MACE-MPA-0+D3(BJ) (machine-learned potential) run on hafnium tin sulfide (HfSnS₄) (P3m1), neutral vacancy on the sulfur sublattice (V(S)) (site 1 of 4), relative to the pure elements, supercell of 24 atoms finished: E_form = 1.9 eV
DFT-PBEsol run on hafnium molybdenum silicide (HfMo₂Si₆) (C222), (001) surface plane, thickness t = 13.0 Å finished: workfunction = 4.3 eV
PET-OMAD-S (machine-learned potential) run on Pb2SeS (P4/mmm) finished: bulk modulus B_0 = 50 GPa
MS2 run on OsRuAl4 (C2/m), (100) surface, 12.5 Å film (remark: doubtful: it includes the strain energy of another functional's geometry) finished: E_surf = 2.1 J m⁻²
rev-vdW-DF2 run on HgZnSSe (R3m), neutral vacancy on the mercury sublattice (V(Hg)), relative to the pure elements, supercell of 28 atoms (remark: doubtful: it includes the strain energy of another functional's geometry) finished: E_form = 1.9 eV
PBEsol+D3(BJ) run on CdZn2Te3 (P3m1), neutral Zn vacancy (site 2 of 2), 24-atom cell finished: net magnetic moment of the simulation cell (spin only) = 0.001 μB, maximum local spin moment = 0.000 μB
DFT-PBEsol run on Cd₆Te₄SSe (Cm) finished: average volume per atom = 31 Å^3/atom
AM05 run on MoSi4C5 (P3m1), N substituting for C (site 5 of 5), 20% N finished: density of states within about 0.4 eV of the Fermi energy = 0.311 states/eV per atom
DFT-PBE run on TiMo₃CN(100) slab (Imm2), thickness t = 6.4 Å finished: ⟨d_NN⟩ = 2.056 Å, geometric slab thickness excluding atomic radii = 4.534 Å, minimum nearest-neighbour distance = 1.983 Å
PBE+D3(BJ) run on As₂Sb₂Se₃Te₃ (Cm), free-standing 2D crystal, N = 2 layers finished: ⟨d_NN⟩ = 2.656 Å, vertical distance between the top and bottom atoms = 9.380 Å, mean layer spacing = 5.907 Å
optB86b-vdW run on titanium tin sulfide (TiSn₃S₈) (R3̄m) finished: formation enthalpy = -0.7 eV per atom
DFT-PBEsol run on Bi₂O₂Se (bismuth oxyselenide) (I4/mmm), (101) surface plane, thickness t = 3.7 Å finished: E_surf = 0.4 J m⁻²
HSE06@PBE run on Tl2SnCl6 (Fm-3m), (111) surface, 11.9 Å film finished: E_vac − E_VBM = 8.3 eV
PET-OMat-S (machine-learned potential) run on Cr-Co-Ir compound Cr₃Co₃Ir₂ (P6̄m2), cobalt-site molybdenum (Mo(Co)), 1-in-9 replacement finished: ΔE_sub = 0.0 eV
DFT-PBE run on FeB-type zirconium monogermanide finished: formation enthalpy = -0.8 eV per atom
PET-OMat-S (machine-learned potential) run on Ni2AlAs (Pmn21) finished: formation enthalpy = -0.4 eV per atom
DFT-PBEsol run on Au-Ag compound Au₃Ag (R3̄m) finished: cell parameter a = 2.868 Å, length of lattice vector c = 56.94 Å
DFT-r2SCAN run on ZrLiSiAs(100) slab (P4/nmm), thickness t = 7.3 Å (remark: doubtful: it includes the strain energy of another functional's geometry) finished: E_surf = 1.8 J m⁻²
WC run on Bi2Se3 (Pnma), (100) surface, 5.8 Å film (remark: doubtful: it includes the strain energy of another functional's geometry) finished: E_surf = 0.1 J m⁻²
DFT-PBE run on beta-lithium orthophosphate, lithium-site magnesium (Mg(Li)) (site 1 of 2), 1-in-12 replacement finished: ΔE_sub = 2.8 eV
r2SCAN+rVV10 run on PtCoO2 (R-3m) finished: density of states within about 0.4 eV of the Fermi energy = 0.171 states/eV per atom
DFT (LDA) run on manganese cadmium silicide (Mn₂CdSi) (P4/mmm), (110) surface plane, thickness t = 5.8 Å (remark: doubtful: it includes the strain energy of another functional's geometry) finished: E_surf = 1.6 J m⁻²
DFT-PBEsol run on Ru-Pb compound RuPb₂ (P4₂/mnm), (100) surface plane, thickness t = 16.8 Å finished: workfunction = 4.0 eV
r2SCAN+rVV10 run on Ru-Pt compound RuPt (P6̄m2), (112̄0) surface plane, thickness t = 8.2 Å finished: density of states within about 0.2 eV of the Fermi energy = 1.360 states/eV per atom
DFT-PBE run on CdZn3O4 (P3m1), neutral O vacancy (site 3 of 4), 32-atom cell, from the pure elements (remark: doubtful: it includes the strain energy of another functional's geometry) finished: E_form = 1.1 eV
DFT-PBEsol run on niobium lead sulfide (NbPbS₂) (P6₃/mmc), sulfur-site selenium (Se(S)), 6.25% Se doping (remark: doubtful) finished: density of states within about 0.4 eV of the Fermi energy = 0.340 states/eV per atom
DFT-PBEsol run on RuO₂ (ruthenia) (P4₂/mnm) finished: average volume per atom = 10 Å^3/atom; vs measured: volume 10.45 Å³/atom (diffraction)
optB86b-vdW run on Si₂CGe (P3m1) finished: density of states within about 0.2 eV of the Fermi energy = 0.131 states/eV per atom
DFT-PBEsol run on beryllium copper oxide (BeCu₃O₄) (P3m1), oxygen-site nitrogen (N(O)) (site 1 of 4), 25% N doping finished: cell parameter a = 3.198 Å, length of lattice vector c = 9.048 Å, average distance from the dopant site to its 4 nearest neighbors = 1.875 Å, relative change in volume per atom = 2.824 %
DFT-PBEsol run on AlSb (F-43m), neutral Al interstitial, 54-atom cell finished: calculated widest band gap in the vicinity of the Fermi level = 0.821 eV, calculated HOMO-LUMO gap = 0.000 eV; vs measured: undoped AlSb (cubic, F-43m): band gap 1.62 eV (298 K)
r2SCAN+D3(BJ) run on indium gallium aluminum antimonide (In₂GaAlSb₄) (Cm), (010) surface plane, thickness t = 4.5 Å finished: E_vac − E_VBM = 5.1 eV
BLYP run on Al₅BN₆ (R3), neutral vacancy on the aluminum sublattice (V(Al)) (site 2 of 3), supercell size: 48 atoms finished: net magnetic moment of the simulation cell (spin only) = 3 μB, maximum local spin moment = 0.643 μB